DFT results

MgZrPdIn (F-43m, No. 216) | DFT (PBEsol) | N(E) within ~0.2 eV of E_F: 0.439 states/eV per atom | mean carrier speed at the Fermi energy: 5.224 10⁵ m/s | shear modulus (VRH average): 27.96 GPa | E_Hill: 77.09 GPa | elastic stiffness coefficient c11: 118.7 GPa | elastic stiffness coefficient c12: 99.41 GPa
NiGeO3 (R-3, No. 148) | hybrid DFT (HSE06) | mass density: 6.202 g cm⁻³ | average nearest-neighbor distance: 1.890 Å | cell parameter a: 4.921 Å | length of lattice vector c: 13.74 Å | average Ge-site bond length (6 nearest neighbors): 1.901 Å
wilkmanite (Ni3Se4) | PBEsol+DMFT | long-time d-shell moment in the paramagnet (maximum over sites): 0.134 μB | largest instantaneous d-electron local moment: 1.084 μB | mass enhancement factor: 1.301
NiAg (Pmma, No. 51) | rSCAN | N(E) within ~0.2 eV of E_F: 1.028 states/eV per atom | degree of spin polarisation around E_F: -69.08 % | maximum site-projected spin moment: 0.565 μB
ZnAl2SnN4 (Pm, No. 6) | DFT (r2SCAN) | volume per atom: 12 Å³/atom
Ni2Cu3Pt3Al2 (Pm) | DFT-LDA | N(E) within ~0.2 eV of E_F: 0.786 states/eV per atom | degree of spin polarisation around E_F: -26.11 % | maximum site-projected spin moment: 0.326 μB
Ca2ScNbO6 (Fm-3m) | DFT (PBEsol) (remark: without LO-TO splitting) | ω_max(Γ): 892 cm^-1
CoIrSb2O8 (P-1, No. 2), +0.75% biaxial strain in the (010) plane | PBEsol+DMFT | long-time d-shell moment in the paramagnet (maximum over sites): 0.194 μB | largest instantaneous d-electron local moment: 1.282 μB | mass enhancement factor: 1.082
MgScPt4Si2 (Amm2) | optB88-vdW | N(E) within ~0.2 eV of E_F: 0.308 states/eV per atom
Al2Si2P3Br3, sheet | DFT (r2SCAN) (remark: doubtful) | VBM depth below vacuum: 6.3 eV
CaCu4In2Sn (R-3m, No. 166) | hybrid DFT (HSE06) | volume per atom: 20 Å³/atom
ordered W0.5Mo0.5S0.5Te1.25Se0.25 (Cm, No. 8), -1.5% biaxial strain in the (001) plane | HSE06+D3 | calculated bandgap: 1.3 eV
SiI3F (Pnma, No. 62), at 4.5 GPa | HSE06+D3(BJ) | calculated E_g^dir: 3.727 eV
TaCo4Ge5 (P4/mmm) | optB86b-vdW (remark: doubtful: it includes the strain energy of another functional's geometry) | ΔE_f: 0.0 eV per atom
Ga2Se2Te (I41md, No. 109) | hybrid DFT (HSE06) (remark: doubtful) | CBM effective mass: 0.39 m₀
Te (R-3, No. 148), at 2 GPa | PET-OMAD-S (machine-learned potential) | volume per atom: 31 Å³/atom [measured: Te (P3121) at ambient pressure: volume 33.94 Å³/atom (diffraction)]